Calculated properties

rhombohedral CsNa<sub>2</sub>Ag<sub>3</sub>P<sub>2</sub> (cesium sodium silver phosphide) (space group R-3m, no. 166), temperature: 300
functional: Boltzmann equation in PET-MAD (on a structure that the potential relaxed and DFT didn't)
phonon MFP at 50% of cumulative κ<sub>L</sub> at 300 K from the Boltzmann transport equation with an MLIP: 4.7 nm

NaBiW2O8 (space group I-4)
functional: DFT-r2SCAN
mean atomic volume: 13.2 Å3/atom

rhombohedral Ba<sub>3</sub>Si<sub>2</sub>O<sub>4</sub>Te<sub>3</sub> (space group R3m, no. 160)
functional: DFT-HSE06
calculated E<sub>gap</sub>: 2.82 eV

monoclinic Ge<sub>5</sub>Te<sub>4</sub>Br<sub>2</sub> (space group Cm, no. 8)
functional: DFT-HSE06
calculated lowest direct bandgap: 0.87 eV

wolframite-type scandium orthotantalate, temperature: 300
functional: DFT-PBEsol
phonon thermal conductivity κ<sub>ph</sub> in the best heat-conducting direction at 300 K (Boltzmann transport, PBEsol functional): 10.77 W m-1 K-1
average κ<sub>L</sub> at 300 K without isotope scattering (PBEsol, phonon BTE): 8.54 W m-1 K-1
PBEsol-BTE ratio of four-phonon to total scattering for heat-transporting modes at T = 300 K: 4 %
phonon mean free path at 50% cumulative lattice thermal conductivity at 300 K (BTE, PBEsol): 38.0 nm
κ<sub>L</sub> along a at 300 K (PBEsol, phonon BTE): 8.59 W m-1 K-1
lattice thermal conductivity along the b axis at 300 K from the Boltzmann transport equation with PBEsol: 6.31 W m-1 K-1

tetragonal lithium alanate (space group I-4, no. 82)
functional: DFT-r2SCAN
mean atomic volume: 15.4 Å3/atom
lab value: LiAlH4 (P21/c): volume 11.47 Å³/atom (diffraction)

triclinic silver(I) tricyanomethanide (space group P-1, no. 2)
functional: r²SCAN+D4
heat of formation: 0.50 eV/atom

orthorhombic IrGa<sub>3</sub> intermetallic (space group Pnma, no. 62)
functional: DFT-PBE
heat of formation: -0.36 eV/atom
lab value: IrGa3 (P42/mnm): formation enthalpy -165 kJ/mol, or -0.427 eV/atom (298 K, direct synthesis calorimetry)